Formula & Space group & Method & Result & measured \\
\hline
Ag$_3$ZnO$_2$ & No. 11 & r²SCAN & theoretical density 7.93 g/cm³; signed distance to the hull of all other phases (positive above) 126 meV/atom; energy of cohesion 3.13 eV atom⁻¹; density of states at the Fermi level 0.11 per eV per atom & - \\
Ag3B2 & P4/mbm & r²SCAN & calculated E$_{gap}$ 0.0 eV & - \\
Ti$_2$In & No. 194 & PBEsol & K$_0$ 116 GPa & - \\
cubic diamond (carbon) & - & r2SCAN+rVV10 & cell volume per atom 6 Å3/atom & volume 5.67 Å³/atom (diffraction) \\
BaSn2AsN & P-3m1 & r²SCAN & E$_{form}$ -0.5 eV atom⁻¹ & - \\
ZnTiSb$_2$O$_6$ & No. 146 & r2SCAN+rVV10 & E$_{form}$ -2.0 eV atom⁻¹ & - \\
MgMnFeS$_3$ & No. 62 & r2SCAN+rVV10 & total magnetic moment per atom 0.0 μB per atom & - \\
Ag$_2$CuSO$_3$F$_4$ & No. 1 & r²SCAN & cell volume per atom 14 Å3/atom & - \\
Co3Pd2Cu4H5 & I4/mmm & r²SCAN & cell volume per atom 9 Å3/atom & - \\
Cu$_2$GaAl$_3$P$_2$Se$_4$ & No. 5 & r2SCAN+rVV10 & rigidity modulus 36 GPa; elastic modulus 94 GPa & - \\
Na$_2$HgSn & No. 63 & r2SCAN+rVV10 & total magnetic moment per atom 0.0 μB per atom & - \\
Ta$_3$CoB$_4$ & No. 47 & r²SCAN & total magnetic moment per atom 0.0 μB per atom & - \\